First-principles data

Task: estimate the r2SCAN meta-GGA result for SnCrSrCaO$_6$ (#216).
Answer: average volume per atom 12 Å3/atom

Task: estimate the evGW0@r2SCAN result for Cu3PSe4 (Pmn21) (+3% uniaxial strain along [100]) (remark: doubtful: the result may owe much to the strain of another method's geometry).
Answer: calculated direct gap E$_g$,dir 0.597 eV
When unstrained Cu3PSe4 (Pmn21) is measured, the band gap is 1.35 eV (optical band gap).